Simulation summary

r2SCAN+SOC run on BiSbGeO5 [Cm] finished: V/N = 14.6 A^3/atom
EAM (force field) run on Pd3Pt5 [#38] finished: V/N = 15.0 A^3/atom
DFT-PBEsol run on 4H-Au, P63/mmc before relaxation finished: V/N = 17.0 A^3/atom [lab value: Au (Fm-3m): volume = 16.88 Å³/atom (293 K, diffraction)]
r2SCAN+rVV10 run on Sr3Sc2O6 [#139], (001) in-plane biaxial strain of +2.4% finished: V/N = 15.3 A^3/atom
vdW-DF2 run on TaSi [#62] finished: V/N = 16.2 A^3/atom
r2SCAN+SOC run on MgPd2 [#227] finished: V/N = 16.9 A^3/atom
vdW-DF3-opt2 run on IrSb [P63/mmc], +3.6% uniaxial strain along [1-100] finished: V/N = 19.9 A^3/atom
HISS run on Ti2Co [#139], under an applied pressure of 2 GPa finished: V/N = 14.6 A^3/atom [lab value: Ti2Co (Fd-3m) at ambient pressure: volume = 12.70 Å³/atom (diffraction)]